Simulation summary

Measurements on SrCd2Sb2 (P-3m1) find a = 4.709, c = 7.822 Å (diffraction). r²SCAN-L predicts that SrCd2Sb2 [P-3m1] has an a-axis lattice constant of 4.770 angstrom and a length of lattice vector c of 7.870 angstrom. Experiment gives Cd2SiO4 (Fddd) a = 6.011 Å (single crystal, single-crystal X-ray diffraction, on the paper's own axes). PBE0 gives cadmium orthosilicate [Fddd] an a-axis lattice constant of 6.045 angstrom, a unit-cell parameter b of 9.873 angstrom and a length of lattice vector c of 11.808 angstrom. Experiment gives ThN (Fm-3m) a = 5.167 Å (rocksalt). BEEF-vdW gives rock-salt ThN [Fm-3m] an a-axis lattice constant of 5.186 angstrom. In experiments on CdTeO3 (Pnma), a = 7.458, b = 14.522, c = 11.046 Å (293 K, diffraction, on the paper's own axes). PBE gives β-cadmium tellurite an a-axis lattice constant of 7.648 angstrom, a unit-cell parameter b of 14.673 angstrom and a length of lattice vector c of 11.259 angstrom. Experiment gives GaMo4S8 (F-43m) a = 9.73 Å (single crystal, X-ray diffraction). BEEF-vdW gives GaMo4S8 [F-43m] an a-axis lattice constant of 9.859 angstrom. In the lab, Sb2S3 (Pnma) shows a = 11.33, b = 3.83, c = 11.25 Å (diffraction, on the paper's own axes). vdW-DF3-opt2 gives stibnite Sb2S3 [Pnma] an a-axis lattice constant of 11.319 angstrom, a unit-cell parameter b of 3.868 angstrom and a length of lattice vector c of 11.061 angstrom. When GeTe (R3m) is measured, a = 4.156, c = 10.663 Å (rhombohedral). r2SCAN gives alpha-GeTe [R3m] an a-axis lattice constant of 4.187 angstrom and a length of lattice vector c of 11.058 angstrom. Experimentally, UAl3 (Pm-3m) has a = 4.254 Å (ordered Cu3Au type). PBEsol gives UAl3 [Pm-3m] an a-axis lattice constant of 4.223 angstrom. HSEsol predicts that Ba2TiO4 [P21/c] has an a-axis lattice constant of 6.091 angstrom, a unit-cell parameter b of 7.593 angstrom, a length of lattice vector c of 11.718 angstrom and a unit cell parameter beta of 117.28 deg. Measurements on Cs3As (P63cm) find a = 10.783, c = 11.147 Å (single crystal, 293 K, single-crystal X-ray diffraction). AM05 predicts that tricesium arsenide [P6<sub>3</sub>cm] has an a-axis lattice constant of 10.870 angstrom and a length of lattice vector c of 11.249 angstrom. Experiment gives Ni31Si12 (P321) a = 6.671 Å (trigonal P321, diffraction). PBE+D3 predicts that gamma-Ni<sub>31</sub>Si<sub>12</sub> has an a-axis lattice constant of 6.597 angstrom and a length of lattice vector c of 12.139 angstrom. Experimentally, TlSbS2 (P-1) has a = 6.123, b = 6.293, c = 11.838 Å (on the paper's own axes). optB88-vdW gives weissbergite (TlSbS2) [P-1] an a-axis lattice constant of 6.181 angstrom, a unit-cell parameter b of 6.576 angstrom, a length of lattice vector c of 11.914 angstrom, an angle between the b and c axes of 103.63 deg, a unit cell parameter beta of 96.91 deg and a lattice angle γ of 106.13 deg. Experiment gives BiFeO3 (R3c) a = 5.58, c = 13.9 Å (rhombohedral R3c perovskite, 298 K, hexagonal axes). vdW-DF-cx gives rhombohedral BiFeO3 [R3c] an a-axis lattice constant of 5.561 angstrom and a length of lattice vector c of 13.636 angstrom. PBEsol gives Ce<sub>6</sub>Si<sub>4</sub>S<sub>17</sub> [P-1] an a-axis lattice constant of 8.812 angstrom, a unit-cell parameter b of 9.901 angstrom, a length of lattice vector c of 14.152 angstrom, an angle between the b and c axes of 81.99 deg, a unit cell parameter beta of 86.83 deg and a lattice angle γ of 89.57 deg. Experimentally, Na3AlF6 (P21/c) has a = 5.414 Å (monoclinic alpha phase, 295 K, P21/n setting, diffraction, on the paper's own axes). HSE06+D3 predicts that Na3AlF6 [P21/c] has an a-axis lattice constant of 5.323 angstrom, a unit-cell parameter b of 5.556 angstrom, a length of lattice vector c of 9.303 angstrom and a unit cell parameter beta of 124.54 deg. In the lab, CoPt3 (Pm-3m) shows a = 3.83 Å (cP4). revPBE predicts that CoPt<sub>3</sub> [Pm-3m] has an a-axis lattice constant of 3.905 angstrom. As measured, YCu2 (Imma) has a = 4.308, b = 6.891, c = 7.303 Å (diffraction, on the paper's own axes). PBE predicts that YCu<sub>2</sub> [Imma] has an a-axis lattice constant of 4.282 angstrom, a unit-cell parameter b of 6.875 angstrom and a length of lattice vector c of 7.369 angstrom. As measured, Mn3Si (Fm-3m) has a = 5.722 Å (BiF3 type, superstructure cell). SCAN predicts that trimanganese silicide [Fm-3m] has an a-axis lattice constant of 5.623 angstrom. Experimentally, Na (Im-3m) has a = 4.282 Å (bcc, 293 K). OFR2 predicts that bcc elemental sodium has an a-axis lattice constant of 4.145 angstrom. When NaSi3BO8 (P-1) is measured, a = 7.839, b = 12.373, c = 6.807 Å (triclinic feldspar, B ordered in T1o, single crystal, 300 K, C-1 setting, single-crystal X-ray diffraction, on the paper's own axes). rev-vdW-DF2 gives NaSi<sub>3</sub>BO<sub>8</sub> [P-1] an a-axis lattice constant of 6.852 angstrom, a unit-cell parameter b of 7.215 angstrom, a length of lattice vector c of 7.475 angstrom, an angle between the b and c axes of 115.58 deg, a unit cell parameter beta of 100.70 deg and a lattice angle γ of 106.83 deg. As measured, MnSO4 (Cmcm) has a = 5.267, b = 8.046, c = 6.848 Å (diffraction, on the paper's own axes). PBE+D3 gives α-manganous sulfate (remark: D3 may have made this false) an a-axis lattice constant of 5.325 angstrom, a unit-cell parameter b of 8.065 angstrom and a length of lattice vector c of 6.765 angstrom. Experimentally, LuPO4 (I41/amd) has a = 6.798, c = 5.961 Å (zircon). PBE predicts that zircon-type LuPO4 [I41/amd] has an a-axis lattice constant of 6.882 angstrom and a length of lattice vector c of 5.997 angstrom. Experiment gives ZrAl2 (P63/mmc) a = 5.282, c = 8.748 Å (Zn2Mg type). vdW-DF3-opt2 predicts that C14 zirconium dialuminide [P6<sub>3</sub>/mmc] has an a-axis lattice constant of 5.269 angstrom and a length of lattice vector c of 8.728 angstrom. Measurements on Ba(IO3)2·H2O (C2/c) find b = 7.981 Å (single crystal, 295 K, single-crystal X-ray diffraction, on the paper's own axes). BLYP predicts that Ba(IO<sub>3</sub>)<sub>2</sub>·H<sub>2</sub>O [C2/c] has an a-axis lattice constant of 14.092 angstrom, a unit-cell parameter b of 8.432 angstrom, a length of lattice vector c of 9.199 angstrom and a unit cell parameter beta of 131.78 deg.